{"compound": "magnesium germanium nitride", "space_group": "P3m1", "system": "under uniaxial strain of +3% in the [0001] direction, other dimensions fixed", "method": "GW (G0W0@PBE)", "calculated lowest direct bandgap [eV]": 1.185, "lab value": "MgGeN2 (Pna21): band gap 4.28 eV (film, optical transmittance)"}
{"compound": "lithium aluminate", "space_group": "P4_12_12", "system": "(001) plane strained biaxially by +1%", "method": "DFT (PBEsol)", "calculated band gap [eV]": 4.56}
{"compound": "Ga3Al3AsSb5", "space_group": "P3m1", "method": "DFT (PBE)", "formation energy per atom [eV per atom]": -0.20}
{"compound": "CsS2O6", "space_group": "Fd-3m", "method": "PBE+D3", "remark": "doubtful: it includes the strain energy of another functional's geometry", "formation energy per atom [eV per atom]": -0.69}
{"compound": "ordered Cs0.5K0.5Br0.5I0.5", "space_group": "P4mm", "system": "(100) plane strained biaxially by -1%", "method": "DFT (PBEsol)", "c lattice constant [Å]": 7.394, "density [g/cm3]": 3.410, "⟨d_NN⟩ [Å]": 3.425, "shortest Cs nearest-neighbour distance [Å]": 3.538, "longest Cs bond length in the first coordination shell [Å]": 3.706, "strain along the (100) plane normal [%]": 0.880}
{"compound": "ordered Ge0.25Si0.75", "space_group": "Cm", "system": "ε_[001] = -2%, uniaxial", "method": "GFN1-xTB (tight binding)", "remark": "doubtful: the gap is so narrow that the bands may be inverted", "m_h* (harmonic average over directions) [mₑ]": 0.413}
{"compound": "Sr3ZrTi2O9", "space_group": "P-3m1", "system": "ε_[0001] = -1.5%, uniaxial", "method": "DFT-LDA", "m_h* (harmonic average over directions) [mₑ]": 1.156, "E(ε) − E(0) [meV per atom]": 2.222, "longitudinal stress in uniaxial tension (+) or compression (−) [GPa]": -3.694}
{"compound": "AlB7P8", "space_group": "Pmm2", "method": "PBE+D3(BJ)", "average volume per atom [A^3/atom]": 16.0}
{"compound": "GaAl2As3", "space_group": "Cm", "system": "ordered Cm structure with 39% unlike-atom pairs", "method": "DFT-LDA", "remark": "doubtful: it includes the strain energy of another functional's geometry", "formation energy per atom [eV per atom]": -0.41}
{"compound": "CaTa2O6", "space_group": "P42/mnm", "method": "SevenNet-0 (machine-learned potential)", "remark": "without LO-TO splitting", "highest-frequency Γ mode without LO–TO splitting [cm⁻¹]": 846}
{"compound": "Ta3WN4", "space_group": "Imm2", "system": "(010) plane strained biaxially by -1%", "method": "SevenNet-l3i5 (machine-learned potential)", "E(ε) − E(0) [meV per atom]": 4.739, "average in-plane stress (tensile positive) [GPa]": -7.048}
{"compound": "Ni3Zn3Ge2", "space_group": "Pmm2", "system": "sheared by +3.38% between the [001] and [010] axes", "method": "DFT (PBEsol)", "mean density of states in a window of roughly ±0.2 eV centred on E_F [states/eV per atom]": 0.388, "E(ε) − E(0) [meV per atom]": 2.224, "shear stress τ [GPa]": 1.638}
{"compound": "ordered Hf0.5Zr0.5O2", "space_group": "Pc", "system": "5 GPa", "method": "DFT (PBE)", "remark": "doubtful", "m_h* (harmonic average over directions) [mₑ]": 2.615}
{"compound": "W2MoReSe8", "space_group": "Pm", "method": "PBE+D3(BJ)", "average distance from the Se site to its 3 nearest neighbors [Å]": 2.559}
{"compound": "Sc2InAlO6", "space_group": "R3", "system": "at 2 GPa", "method": "r2SCAN+D3(BJ)-ATM", "mean clamped-ion dielectric constant": 4.086, "directionally averaged long-wavelength refractive index": 2.021, "birefringence Δn (n_e − n_o)": -0.055}
{"compound": "ordered Ge0.5Si0.5O2", "space_group": "Cmmm", "method": "LDA (VWN)", "calculated band gap [eV]": 2.63}
{"compound": "W2MoSe9", "space_group": "Cmmm", "method": "WC", "formation energy per atom [eV per atom]": 0.21}
{"compound": "SbNbO4", "space_group": "Cmmm", "method": "r2SCAN meta-GGA", "CBM effective mass [mₑ]": 0.25}
{"compound": "LaRhGe3", "space_group": "I4mm", "system": "(001) plane strained biaxially by -1%", "method": "r2SCAN meta-GGA", "strain along the (001) plane normal [%]": 0.861}
{"compound": "ordered Mg0.2Hg0.2Zn0.6S", "space_group": "R3m", "system": "at the lattice parameters of CdHgZn3S5", "method": "DFT (PBEsol)", "⟨d_NN⟩ [Å]": 2.370, "average distance from the Mg site to its 4 nearest neighbors [Å]": 2.435}
{"compound": "ordered ReSe1.5Te0.5", "space_group": "P3m1", "system": "at the lattice parameters of W2Se3Te", "method": "r2SCAN meta-GGA", "net magnetization [Bohr magnetons per atom]": 0.11}
{"compound": "GaAlNP", "space_group": "P3m1", "system": "-2% uniaxial strain along [11-20]", "method": "MACE-MPA-0+D3(BJ) (machine-learned potential)", "remark": "without LO-TO splitting", "highest-frequency Γ mode without LO–TO splitting [cm⁻¹]": 605}
{"compound": "La2FeCoSi2", "space_group": "P-4m2", "system": "-1% biaxial strain in the (100) plane", "method": "DFT-LDA", "mean density of states in a window of roughly ±0.2 eV centred on E_F [states/eV per atom]": 0.511}
{"compound": "cubic perovskite cesium cadmium chloride", "system": "(001) biaxial strain, ε_∥ = +3%, ε_⊥ = 0", "method": "DFT (PBEsol)", "minimum optical phonon frequency ω_min at the Γ point (imaginary modes negative) [cm⁻¹]": 43.06, "mean clamped-ion dielectric constant": 3.526, "directionally averaged long-wavelength refractive index": 1.878, "birefringence Δn (n_e − n_o)": 0.002, "lab value": "unstrained CsCdCl3 (P63/mmc): refractive index 1.737 (at 589 nm, in the basal plane, grain immersion in white light)"}